1. monoclinic LiSbBr4 (P2/m, No. 10): HSE theoretical minimum direct energy gap 2.74 eV, theoretical band-gap energy (incl. SOC) 2.32 eV, theoretical direct gap E_g,dir with spin-orbit coupling included 2.61 eV
2. rhombohedral Pa2O2SeS2 (R-3m, No. 166): r²SCAN+rVV10 theoretical minimum direct energy gap 0.90 eV, theoretical band-gap energy (incl. SOC) 0.61 eV
3. monoclinic BiPS4 (P21/c, No. 14): HSE theoretical minimum direct energy gap 2.81 eV, theoretical band-gap energy (incl. SOC) 2.32 eV, theoretical direct gap E_g,dir with spin-orbit coupling included 2.38 eV
4. OsSi4As4 (P1): HSE theoretical minimum direct energy gap 2.29 eV, theoretical band-gap energy (incl. SOC) 1.81 eV, theoretical direct gap E_g,dir with spin-orbit coupling included 2.20 eV
5. cubic Fr2KYBr6 (Fm-3m, No. 225): r²SCAN+rVV10 theoretical minimum direct energy gap 4.84 eV, theoretical band-gap energy (incl. SOC) 4.74 eV, theoretical direct gap E_g,dir with spin-orbit coupling included 4.74 eV
6. LiP4N7 (C2/c): HSE theoretical minimum direct energy gap 5.23 eV, theoretical band-gap energy (incl. SOC) 5.22 eV
7. rhombohedral BaMoCl6 (R-3, No. 148): HSE theoretical minimum direct energy gap 1.61 eV
8. inverse spinel CoGa2O4 (Imma, No. 74): HSE theoretical minimum direct energy gap 2.62 eV
9. monoclinic Ba2SiS4 (P21/c, No. 14): r²SCAN+rVV10 theoretical minimum direct energy gap 3.45 eV
10. orthorhombic Sc3SbO7 (Cmcm, No. 63): HSE theoretical minimum direct energy gap 5.25 eV, theoretical band-gap energy (incl. SOC) 5.15 eV, theoretical direct gap E_g,dir with spin-orbit coupling included 5.25 eV
11. monoclinic SrGa2Br8 (C2/m, No. 12): HSE theoretical minimum direct energy gap 4.30 eV, theoretical band-gap energy (incl. SOC) 4.17 eV, theoretical direct gap E_g,dir with spin-orbit coupling included 4.17 eV
12. RbNa2BiF6 (R3): HSE theoretical minimum direct energy gap 6.37 eV, theoretical band-gap energy (incl. SOC) 5.72 eV, theoretical direct gap E_g,dir with spin-orbit coupling included 5.78 eV
13. monoclinic AlPSe (P21/m, No. 11): HSE theoretical minimum direct energy gap 1.66 eV, theoretical band-gap energy (incl. SOC) 1.59 eV
14. monoclinic Mn3(AsO4)2 (P21/c, No. 14): HSE theoretical minimum direct energy gap 3.49 eV
15. tetragonal Tl2VF4 (I4/mmm, No. 139): HSE theoretical minimum direct energy gap 1.65 eV, theoretical band-gap energy (incl. SOC) 1.43 eV
16. PbZrO3 (Cm): GW (G₀W₀@r²SCAN) theoretical minimum direct energy gap 4.02 eV, QP renormalization factor Z_VBM 0.77, spectral weight of the quasiparticle peak at the CBM 0.83, theoretical band-gap energy (incl. SOC) 3.77 eV, theoretical direct gap E_g,dir with spin-orbit coupling included 3.77 eV
17. hexagonal ZrTeSe (P63mc, No. 186): HSE theoretical minimum direct energy gap 0.96 eV, theoretical band-gap energy (incl. SOC) 0.00 eV
18. monoclinic As2Se2S (C2/m, No. 12): GW (G₀W₀@r²SCAN) theoretical minimum direct energy gap 1.28 eV, QP renormalization factor Z_VBM 0.75, spectral weight of the quasiparticle peak at the CBM 0.77, theoretical band-gap energy (incl. SOC) 1.11 eV, theoretical direct gap E_g,dir with spin-orbit coupling included 1.25 eV; vs experimental value: As2Se2S (amorphous): optical gap = 1.94 eV
19. hexagonal Na6FeS4 (P63mc, No. 186): r²SCAN theoretical minimum direct energy gap 0.73 eV
20. La2MgN2I2 (I4/mmm): HSE theoretical minimum direct energy gap 1.90 eV, theoretical band-gap energy (incl. SOC) 1.34 eV, theoretical direct gap E_g,dir with spin-orbit coupling included 1.86 eV
21. cinnabar (HgS) (P3221): GW (G₀W₀@r²SCAN) theoretical minimum direct energy gap 2.40 eV, QP renormalization factor Z_VBM 0.76, spectral weight of the quasiparticle peak at the CBM 0.79, theoretical band-gap energy (incl. SOC) 2.34 eV, theoretical direct gap E_g,dir with spin-orbit coupling included 2.40 eV; vs experimental value: band gap = 2.0 eV, band gap = 2.0 eV (red form)
22. hilgardite-type Ca2B5O9Br: HSE theoretical minimum direct energy gap 7.08 eV, theoretical band-gap energy (incl. SOC) 6.98 eV
23. K2MnCl6 (Fm-3m): r²SCAN+U theoretical minimum direct energy gap 1.12 eV
24. V7S8 (P3121): HSE theoretical minimum direct energy gap 1.00 eV